Formula; Symmetry; System; Theory; Remark; Result; experiment
rubidium titanium oxide Rb₄TiO₄; P-1, no. 2; -; DFT-r2SCAN; -; "mass density 3.91 g/cm3; formation energy with respect to competing phases -46 meV/atom; cohesive energy Ec 4.33 eV/atom"; -
Cd₂SbCl₇; R-3m, no. 166; (0001)-oriented surface; r2SCAN+rVV10; -; surface energy γ 0.04 J/m2; -
WS2: monolayer WS2 with 1 Au, 1 P and 1 W added, and 2 S removed, structure a7f37d; -; -; our DFT code (PBEsol); -; net change in energy since the start -7.85 eV; -
F|Ge2|F at +1.5% strain with 15×10¹² electrons per cm²; -; -; DFT-r2SCAN; -; Stark shift ΔEg -9 meV; -
lithium silver oxide LiAgO₂; Cmme, no. 67; -; DFT-r2SCAN; -; V/N 11.2 Å^3/atom; -
L12 La₃In; Pm-3m, no. 221; -; DFT-r2SCAN; -; "mass density 6.73 g/cm3; formation energy with respect to competing phases 6 meV/atom; cohesive energy Ec 3.93 eV/atom; DOS at the Fermi level 1.18 per eV per atom"; -
rubidium calcium hafnium nitride Rb₂CaHf₁₁N₁₆; P-3m1, no. 164; gap: HSE06, wavelength: 589, thickness: 500; DFT-r2SCAN; -; calculated EP at the smallest direct gap 0.03 eV; -
potassium thallium indium chloride KTl₂InCl₄; Imm2, no. 44; -; r2SCAN+rVV10; -; net magnetization 0.00 μB/atom; -
alpha-ZrNCl; Pmmn, no. 59; -; DFT-HSE06; -; calculated bandgap energy 2.92 eV; ZrNCl (R-3m): band gap 2.5 eV
barium lanthanum rhodium silicide BaLaRh₂Si₂; Pmma, no. 51; (001)-oriented surface; r2SCAN+rVV10; -; surface energy γ 0.38 J/m2; -
lanthanum ruthenium phosphide LaRuP; P4/nmm, no. 129; -; r2SCAN+rVV10; -; net magnetization 0.00 μB/atom; -
arsenic-doped ZnTe with a dopant concentration of 10^18.3 cm⁻³, annealed at 500 °C after growth at 1000 °C, an anion share of 0.5 and a hydrogen partial pressure of 10^−1 bar; -; -; VASP (PBEsol); in holes, at the solubility limit; log10 of the doping limit per cubic centimeter 20.22; -
BaPaO3; Pm-3m; -; DFT-r2SCAN; -; "rigidity modulus 56 GPa; E 145 GPa"; -
Sr₂ZnO₂Cl₂; I4/mmm, no. 139; -; DFT-HSE06; -; calculated direct gap Eg^dir 5.07 eV; -
Mo₂BC; Cmcm, no. 63; compare: mixture; BEEF-vdW; -; "DFT formation energy E_form (BEEF-vdW) -0.255 eV/atom; standard deviation σ_BEEF of the formation energy E_f 0.117 eV/atom; spread in the energy relative to the mixture of competing phases 20 meV/atom; fraction of ensemble samples in which its formation from the competing phases is energetically favourable 1 %"; -
sodium tantalum oxide Na₃TaO₄; P2/c, no. 13; -; DFT-r2SCAN; -; net magnetization 0.00 μB/atom; -